ZnO in P42/mnm
functional: PET-MAD-S 1.6 (machine-learned potential)
atomic volume: 12.3 A^3/atom
experimental value: ZnO (P63mc): volume = 11.80 Å³/atom (diffraction)